| Compound | Symmetry | System | Functional | Result | measured |
|---|---|---|---|---|---|
| PtRb2Te2 | Immm, No. 71 | - | r²SCAN+rVV10 | net magnetization 0.0 μ_B/atom | - |
| AuLiSe2 | C2/m, No. 12 | - | r2SCAN meta-GGA | net magnetization 0.0 μ_B/atom | - |
| PbSe | C2/m, No. 12 | - | DFT (PBE) | calculated minimum vertical gap between the valence and conduction bands 0.72 eV | PbSe (rocksalt, Fm-3m): smallest direct gap = 0.29 eV (300 K) |
| PdCu2Cl4 | Cmce, No. 64 | - | HSE06 hybrid DFT | calculated band gap 1.7 eV | - |
| CoCu2O4 | P-1, No. 2 | - | r2SCAN meta-GGA | cell volume per atom 10 A^3/atom | - |
| InSc | P4/mmm, No. 123 | - | r2SCAN meta-GGA | maximum local moment m_max 0.40 Bohr magnetons; μ_0M_s 0.00 T; magnitude of the spin polarisation of the Fermi-level density of states 0.0 %; energy of the lowest non-ferromagnetic order relative to the ferromagnetic state -4 meV per magnetic atom | - |
| CdMgPb2O6 | R3, No. 146 | - | r2SCAN meta-GGA | net magnetization 0.0 μ_B/atom | - |
| brucite Mg(OH)2 | P-3m1 | - | HSE06 hybrid DFT | calculated minimum vertical gap between the valence and conduction bands 6.49 eV | - |
| Lu2NiGe3 | P6/mmm | compare: mixture | RPBE | RPBE equilibrium volume 19.58 A^3/atom; RPBE enthalpy of formation ΔH_f at 0 K -0.593 eV atom⁻¹ | - |
| AgMg3 | Fm-3m, No. 225 | - | r2SCAN meta-GGA | calculated band gap 0.0 eV | AgMg3 (phase not stated): band gap = 0 eV (metallic, no gap) |
| MnO2 | Pnnm, No. 58 | - | r²SCAN+U | ρ_calc 4.70 g/cm3; energy above the lowest-energy combination of other phases 22 meV per atom | MnO2 (phase not stated): density = 4.9 g/cm³ (298 K) |
| BaCaFe4O8 | P-31m | - | r²SCAN+U | cell volume per atom 14 A^3/atom | volume = 13.93 Å³/atom (diffraction) |
| tavorite-type Fe(SO4)(OH) | C2/c | - | r²SCAN+rVV10 | calculated band gap 1.8 eV | - |
| Zn2CuYTe4 | R3m, No. 160 | - | HSE06 hybrid DFT | calculated minimum vertical gap between the valence and conduction bands 1.80 eV | - |
| TaRb3S4 | Pnma, No. 62 | - | r²SCAN+rVV10 | cell volume per atom 31 A^3/atom | - |
| antifluorite Li2S | Fm-3m, No. 225 | ion: Li, by: vacancy, directions: 1 | a learned potential (on structures that it relaxed and DFT didn't) | diffusion barrier of lithium vacancies along the easiest route, computed with a machine-learning force field (MLFF) 0.31 eV | - |
| alpha-MnTe | P6_3/mmc, No. 194 | element: Mn | r²SCAN+U+V (U and V by linear response) | maximum atomic moment m_max within r²SCAN+U+V 4.62 Bohr magnetons | - |
| beta-CdAg2I4 | I-4, No. 82 | - | r²SCAN+rVV10 | ρ_calc 5.45 g/cm3; energy above the lowest-energy combination of other phases 18 meV per atom; E_coh per atom 2.37 eV atom⁻¹ | - |
| CaSrBrClF2 | P4mm, No. 99 | - | r²SCAN+rVV10 | cell volume per atom 19 A^3/atom | - |
| AlK3H6 | P2_1/c, No. 14 | - | DFT (PBE) | E_form -0.2 eV atom⁻¹ | - |
| HgIBr | Pna2_1, No. 33 | - | r²SCAN+rVV10 | calculated band gap 2.0 eV | HgIBr (alloy, Cmc21): band gap = 2.7 eV (approximate absorption edge from UV-vis diffuse reflectance) |
| PdMnGe | Pnma, No. 62 | - | r2SCAN meta-GGA | cell volume per atom 15 A^3/atom | PdMnGe (P-62m): volume = 15.17 Å³/atom (diffraction) |
| CuNbS3 | C2/m | - | r²SCAN+rVV10 | calculated band gap 0.2 eV | - |
| As2O3 | Fd-3m, No. 227 | - | DFT (PBE) | net magnetization 0.0 μ_B/atom | - |